Computed values

* Sc4GeSe2P in P2/m: PBEsol (remark: without LO-TO splitting) highest-frequency Γ mode without LO–TO splitting 323 cm-1
* Pd$_8$B$_3$C in No. 89: SevenNet-l3i5 (machine-learned potential) E$_{form}$ 0.12 eV/atom
* sulphur in No. 67: HSE06+D3 calculated minimum direct band gap 2.006 eV
* Cs1 Ir1 S2 in No. 194: LDA (remark: doubtful: it includes the strain energy of another functional's geometry) E$_{form}$ -0.84 eV/atom
* MoV$_4$ in No. 87: r2SCAN (remark: without LO-TO splitting) highest-frequency Γ mode without LO–TO splitting 268 cm-1
* MgSrRh$_4$ in No. 216: PBEsol V/N 17.1 Å³/atom
* Al5N2P3 in Imm2: PBEsol V/N 15.7 Å³/atom
* CsRbAsBr$_5$ in No. 44: PBEsol compression modulus 11 GPa
* Nb$_2$Pd in No. 69, +0.5% biaxial strain in the (100) plane: HSE06 lowest zone-center optical phonon frequency (negative if imaginary) 77.38 cm-1
* GaScIn$_2$N$_4$ in No. 8, +1% biaxial strain in the (100) plane: PBEsol E$_{strain}$ 2.939 meV atom⁻¹, mean in-plane normal stress in the tension-positive convention 4.034 GPa
* NaGaSTe in No. 9: r2SCAN directionally averaged hole effective mass (harmonic mean) 0.597 m₀, modulus of rigidity (Hill average) 12.03 GPa, Hill Young's modulus E$_H$ 31.76 GPa, Hill-averaged Poisson ratio 0.320, aggregate compressional wave velocity V$_P$ 3.464 km/s
* VCoGe in No. 194, -1.6% biaxial strain in the (0001) plane: rSCAN calculated E$_{gap}$ 0.00 eV
* Cu$_6$InGa in No. 187: SCAN+rVV10 density of states within about 0.2 eV of the Fermi energy 0.293 states/eV per atom
* MgSe in R3m: PBEsol (remark: without LO-TO splitting) highest-frequency Γ mode without LO–TO splitting 308 cm-1
* RbCsSc$_2$Te$_4$ in No. 187: PBEsol (remark: without LO-TO splitting) highest-frequency Γ mode without LO–TO splitting 242 cm-1
* CuBS$_2$ in No. 122: PET-OMAD-S (machine-learned potential) V/N 13.7 Å³/atom
* strontia in No. 194, started as P63/mmc: r2SCAN+D3(BJ) V/N 20.1 Å³/atom; vs experiment: SrO (Fm-3m): volume = 17.01 Å³/atom (diffraction)
* AcOH in No. 166: r2SCAN (remark: without LO-TO splitting) highest-frequency Γ mode without LO–TO splitting 881 cm-1
* LiIrBi$_2$O$_6$ in No. 146: LDA V/N 12.0 Å³/atom
* KTaO3 in Pm-3m, +1.2% uniaxial strain along [001]: r2SCAN E$_{strain}$ 2.388 meV atom⁻¹, tension-positive uniaxial stress 4.930 GPa
* In3AlPAs3 in R3m, -1.5% uniaxial strain along [1-100]: MACE-MPA-0 (machine-learned potential) (remark: without LO-TO splitting) highest-frequency Γ mode without LO–TO splitting 333 cm-1
* Ta$_2$CO in No. 156: MACE-MPA-0 (machine-learned potential) (remark: without LO-TO splitting) highest-frequency Γ mode without LO–TO splitting 560 cm-1
* LaTa$_2$Ir$_2$ in No. 139: HSE06 (remark: without LO-TO splitting) highest-frequency Γ mode without LO–TO splitting 206 cm-1
* SrLaSi$_2$ in No. 26: HSE06 E$_{form}$ -0.61 eV/atom